PBEsol run on Ti3NbCN3 (space group R3m) finished: a-axis length = 3.018 Å, c = 29.68 Å, mass per unit volume = 6.182 g/cc, average nearest-neighbor distance = 2.118 Å, smallest interatomic separation = 2.105 Å
PBE run on Ga2AlN3 (space group P3m1), As_N defect (site 3 of 6), 1 of 18 replaced finished: a-axis length = 3.237 Å, c = 15.77 Å, average bond length at the dopant site (4 nearest neighbors) = 2.314 Å, lattice volume change on a per-atom basis = 4.750 %
PBE run on MgZnO2 (space group P4/mmm) finished: a-axis length = 3.038 Å, c = 4.287 Å, mass per unit volume = 5.108 g/cc, average nearest-neighbor distance = 2.143 Å, smallest interatomic separation = 2.143 Å
PBE run on In3Na5O4 (space group Pmm2) finished: a-axis length = 3.551 Å, b-axis length = 7.765 Å, c = 8.158 Å
PBEsol run on delta′-niobium nitride, S_N defect, 1 of 18 replaced finished: a-axis length = 2.982 Å, c = 5.559 Å, average bond length at the dopant site (6 nearest neighbors) = 2.331 Å, lattice volume change on a per-atom basis = 2.662 %
r2SCAN run on SrAl4 (space group I4/mmm), Ba_Sr defect, 1 of 5 replaced finished: a-axis length = 4.465 Å, c = 11.26 Å, average bond length at the dopant site (16 nearest neighbors) = 3.516 Å, lattice volume change on a per-atom basis = 1.249 %
PBEsol run on CdSeO3 (cadmium selenite) (space group Pnma) finished: a-axis length = 6.285 Å, b-axis length = 8.082 Å, c = 5.320 Å; vs lab value: a = 6.277, b = 8.085, c = 5.294 Å (298 K, diffraction, on the paper's own axes)
PBE run on WO3 (tungsten trioxide) (space group Im-3), Nb_W defect, 25% Nb doping finished: a-axis length = 7.725 Å, average bond length at the dopant site (6 nearest neighbors) = 1.971 Å, lattice volume change on a per-atom basis = 2.239 %
PBEsol run on Ga3NP2 (space group P3m1), O_N defect, 1 of 4 replaced finished: a-axis length = 3.741 Å, c = 8.846 Å, average bond length at the dopant site (4 nearest neighbors) = 2.321 Å, lattice volume change on a per-atom basis = 3.191 %
LDA run on ZrNi5 (space group F-43m) finished: a-axis length = 6.540 Å; vs lab value: a = 6.71 Å (powder X-ray diffraction)
PBE run on WMoN2 (space group P63/mmc), Zr substituting for W, 1 in 8 finished: a-axis length = 2.869 Å, c = 11.56 Å, average bond length at the dopant site (6 nearest neighbors) = 2.271 Å, lattice volume change on a per-atom basis = 1.024 %
PBE run on BaSrTi2O6 (BST50) (space group Amm2) finished: a-axis length = 3.958 Å, b-axis length = 7.919 Å, c = 8.254 Å, mass per unit volume = 5.349 g/cc, average nearest-neighbor distance = 2.074 Å, average distance d_avg from Ti to the 5 nearest atoms = 1.957 Å